Computed values

tetragonal lead monoxide, +2% uniaxial strain along [110] by PBE0-1/3 => calculated minimum direct energy gap 4.473 eV [expt.: unstrained PbO (P4/nmm): smallest direct gap = 2.84 eV (300 K, optical absorption)]
calcium orthovanadate (Ca3V2O8) (space group C2, #5), on the lattice of Sr3V2O8 by DFT (r2SCAN) => calculated minimum direct energy gap 3.981 eV [expt.: unstrained Ca3V2O8 (R3c): optical gap = 3.55 eV (powder, UV-vis diffuse reflectance onset)]
AgAlS2 (space group P3m1), -0.5% uniaxial strain along [11-20] by DFT (r2SCAN) => calculated minimum direct energy gap 2.380 eV [expt.: unstrained AgAlS2 (I-42d): band gap = 3.13 eV (single crystal, room-temperature gap)]
BaCaMg4Bi4 (space group Cmme, #67) by HSEsol => calculated minimum direct energy gap 0.521 eV
SnGeSc4S8 (space group R3m, #160), on the lattice of SnGeSc4Se8 by hybrid DFT (HSE06) => calculated minimum direct energy gap 2.053 eV, directional harmonic mean hole mass ⟨1/mh*⟩⁻¹ 1.122 mₑ
Cs4ZnCdSb2H2 (space group Pm, #6), +1% uniaxial strain along [001], other dimensions held by hybrid DFT (HSE06) => calculated minimum direct energy gap 1.887 eV
K2CaCd2Te4 (space group C2/m) by DFT (r2SCAN) => calculated minimum direct energy gap 1.760 eV
double perovskite Ba2MgUO6, +3% biaxial strain in the (111) plane by DFT-PBEsol => calculated minimum direct energy gap 2.071 eV
rock salt gallium(III) nitride (space group Fm-3m, #225), -1.5% biaxial strain in the (110) plane by r²SCAN+rVV10 => calculated minimum direct energy gap 3.565 eV [expt.: unstrained GaN (P63mc): band gap = 3.4 eV (bulk)]
rutile titania by GFN1-xTB (tight binding) => calculated minimum direct energy gap 1.492 eV [expt.: smallest direct gap = 3.2 eV (rutile)]
CdGeIn2O5 (space group P3m1, #156) by TASK => calculated minimum direct energy gap 1.801 eV
ordered Ge1.5Si1.5C (space group Pmm2, #25), -2.4% uniaxial strain along [001] by hybrid DFT (HSE06) => calculated minimum direct energy gap 0.494 eV
ZnCN2 (space group P63/mmc) by GW (G₀W₀@HSE06) => calculated minimum direct energy gap 4.186 eV
monoclinic benzene (C6H6), at 1.5 GPa by DD-r²SCANH => calculated minimum direct energy gap 6.784 eV
HfZrSe2Te2 (space group P-3m1, #164) by hybrid DFT (HSE06) (remark: doubtful) => calculated minimum direct energy gap 1.062 eV
Cs5AuO2S (space group P4/mmm) by hybrid DFT (HSE06) => calculated minimum direct energy gap 2.379 eV, 50th-percentile optical transition energy 7.897 eV
C6H11NO2 (space group P-1, #2), +1.5% uniaxial strain along [010] by r²SCANh (remark: doubtful: a label or description may not fit the structure that was computed) => calculated minimum direct energy gap 6.267 eV
LuAgSe2 (space group P-421m, #113) by TASK => calculated minimum direct energy gap 2.052 eV
Mg2PN3 (space group Cmc21, #36), +1.2% biaxial strain in the (100) plane by mBEEF => calculated minimum direct energy gap 5.292 eV
Pb2Hf2ZrO8 (space group C2/m, #12) by GW (G₀W₀@r²SCAN) => calculated minimum direct energy gap 4.949 eV
K2Fe2AlGaH12 (space group C2, #5), +3% biaxial strain in the (001) plane by BLYP => calculated minimum direct energy gap 1.262 eV
Na2LaYTe4 (space group P2/m, #10) by TPSSh => calculated minimum direct energy gap 1.888 eV
Rb3VTe4 (space group I-43m, #217), on the lattice of K3VTe4 by r²SCAN+D3(BJ)-ATM => calculated minimum direct energy gap 0.828 eV
K2NaTa3O9 (space group P-3m1, #164) by hybrid DFT (HSE06) => calculated minimum direct energy gap 3.797 eV
ordered Ba0.25Ca0.75Te (space group Cmmm, #65) by MS-PBEl => calculated minimum direct energy gap 1.993 eV
Ca2MoSeO8 (space group I-4, #82), +5.4% shear strain between [110] and [001] by hybrid DFT (HSE06) => calculated minimum direct energy gap 5.552 eV, energy difference ΔE with respect to the unstrained lattice 3.955 meV atom⁻¹, shear stress τ 1.919 GPa
ordered In0.5Al0.5S (space group Cm, #8), on the lattice of InAlSe2 by hybrid DFT (HSE06) => calculated minimum direct energy gap 2.217 eV
C4H10N4S2 (space group P-1, #2), at 4 GPa by rVV10 => calculated minimum direct energy gap 3.133 eV
Ge2S3H2 (space group R-3, #148), +1.5% biaxial strain in the (0001) plane by DFT (LDA) => calculated minimum direct energy gap 2.436 eV
ThZrTiO6 (space group Cm) by hybrid DFT (HSE06) => calculated minimum direct energy gap 5.123 eV, directional harmonic mean hole mass ⟨1/mh*⟩⁻¹ 1.508 mₑ
Ga6AlAs6Sb (space group R3m) by hybrid DFT (HSE06) => calculated minimum direct energy gap 0.518 eV
4H-silicon carbide (space group P63mc, #186), started as P63mc (form 1) by mBJ => calculated minimum direct energy gap 4.347 eV [expt.: SiC (3C, F-43m): smallest direct gap = 5.8 eV (X5v-X1c critical point transition, assigned with band calculation, reflectivity)]